- Li₂VO₃ (space group Cc): HSEsol maximum spin magnetic moment on a single atom 0.817 μB
- CaMn₄O₈ (space group R3̄m), ε_biax = +1% in the (0001) plane: GGA-PBEsol unit cell dimension a 5.666 Å, cell length c 16.53 Å, density ρ 4.202 g/cm³, nearest-neighbor distance averaged over all atoms 1.951 Å, shortest center-to-vertex distance in the O coordination polyhedron 1.902 Å, longest O–X distance (X = first-shell neighbor) 1.943 Å
- AgCuSn (space group I4mm), at 16 GPa: PBE+rVV10L cell volume per atom 15.8 Å³/atom
- NdPd2Si2 (space group I4/mmm): r²SCAN magnetization M 0.65 μB/atom
- La₅Pb₃ (space group P6₃/mcm): GGA-PBE formation energy per atom -0.57 eV/atom [experimental value: formation enthalpy -577 kJ/mol (300 K, direct isoperibol calorimetry)]
- Sc4AlInN6 (space group C2/m): r²SCAN computed bandgap energy 1.36 eV
- Li6O2ClBr (space group P4/mmm), +1% biaxial strain in the (001) plane: r²SCAN (001) out-of-plane strain -0.666 %
- Re₂SSe₃ (space group P3m1), in the W₂SSe₃ lattice: r²SCAN electronic density of states near the Fermi level (within about 0.2 eV) 0.811 states/eV per atom
- lead(II) selenide (space group I4/mmm): rev-vdW-DF2 (remark: doubtful) reciprocal of the direction-averaged inverse hole effective mass 0.118 m₀ [experimental value: PbSe (halite, Fm-3m): hole mass 0.34 m_e]
- InLiO (space group P4̄2m): MACE-MPA-0 (machine-learned potential) formation energy per atom -1.07 eV/atom
- LaYAl₂O₆ (space group R32), uniaxially strained by +3.6% along [112̄0], zero transverse strain: LDA (remark: doubtful: the cells may differ in a second way, such as a distortion that only some of them made, so their differences needn't come from the stated change) reciprocal of the direction-averaged inverse hole effective mass 1.027 m₀
- B2 AuCd (space group Pm3̄m), ε_biax = +1.6% in the (001) plane: PET-MAD-S 1.6 (machine-learned potential) (remark: without LO-TO splitting) highest-frequency Γ mode without LO–TO splitting 115 cm⁻¹